First-principles data

Q: What does CAM-B3LYP give for Ga2SSe2 (C2/m) (on the lattice of Sc2SSe2)?
A: The computed bandgap is 3.38 eV.

Task: estimate the HSE06 result for monoclinic Mo6MnFeAl4C4 (Cm) (+1.6% uniaxial deformation along [010]).
Answer: computed bandgap 0.00 eV

Q: What does LDA give for cubic yttrium disilicide (YSi2) (Fm-3m)?
A: The computed bandgap is 0.00 eV.
In experiments on YSi2 (phase not stated), the band gap is 0 eV (metallic, no gap).

Q: What does evGW@r2SCAN give for triclinic SiGe3N4O2 (P1) (ε_biax = +4.5% in the (001) plane)?
A: The computed bandgap is 5.47 eV.

Task: estimate the HSE06 result for rhombohedral W7Co6 (R-3m).
Answer: computed bandgap 0.00 eV

Task: estimate the r2SCAN result for tetragonal Ba2MgMoO6 (P4/mmm) (P4/mmm ordering, 33% unlike pairs).
Answer: computed bandgap 0.00 eV
In experiments on Ba2MgMoO6 (Fm-3m), the band gap is 2.7 eV (powder, diffuse reflectance).

Task: estimate the WC result for hexagonal disodium selenide (Na2Se) (P63/mmc).
Answer: computed bandgap 1.12 eV

Q: What does PBEsol give for rhombohedral MgGa2GeO6 (R-3)?
A: The computed bandgap is 3.36 eV.

Task: estimate the r2SCAN0 result for corundum-type Mg4Ta2O9 (P-3c1) (ε_biax = +2% in the (11-20) plane).
Answer: computed bandgap 7.03 eV

Task: estimate the HSE06 result for cubic CrAl12 (Im-3) (at the lattice parameters of CrPd12).
Answer: computed bandgap 0.00 eV

Q: What does GW (G0W0 from HSE06) give for trigonal Zr3Br2Cl4 (P3m1)?
A: The computed bandgap is 1.36 eV.

Q: What does RS-DDH give for monoclinic IrNTe (P21/c)?
A: The computed bandgap is 1.10 eV.

Q: What does HSE06 give for Ag3Mn3VS8 (R-3m) (-0.75% biaxial strain in the (0001) plane)?
A: The computed bandgap is 0.00 eV.

Q: What does vdW-DF-cx give for rhombohedral KCd2Hg2As3 (R-3m)?
A: The computed bandgap is 0.00 eV.

Q: What does HSE06+D3 give for CO2 (P42/mnm)?
A: The computed bandgap is 8.32 eV.

Task: estimate the r2SCAN result for hexagonal VNiGe (P-6m2).
Answer: computed bandgap 0.00 eV

Task: estimate the LDA result for hexagonal CoNi3 (P-6m2).
Answer: computed bandgap 0.00 eV

Task: estimate the WC result for Ge5STe4 (R-3m).
Answer: computed bandgap 0.20 eV

Task: estimate the HSE06 result for Na2H4InO4F (P4/nmm).
Answer: computed bandgap 5.05 eV

Task: estimate the HSE06 result for orthorhombic YRu2GaC (Cmcm).
Answer: computed bandgap 0.00 eV

Q: What does B1WC give for Y2ScGaO6 (R-3)?
A: The computed bandgap is 6.00 eV.

Task: estimate the r2SCAN+D3(BJ) result for orthorhombic CH2ClI (Pna21) (ε_biax = +0.5% in the (001) plane).
Answer: computed bandgap 3.79 eV

Task: estimate the TASK result for NaGaCl3Br (Cm) (Cm order with 50% unlike pairs) (remark: doubtful: a label or description may not fit the structure that was computed).
Answer: computed bandgap 5.63 eV

Q: What does GW (G0W0 from r2SCAN) give for triclinic Ag4Zn2SnSiO8 (P1) (ε_biax = -0.8% in the (100) plane)?
A: The computed bandgap is 1.48 eV.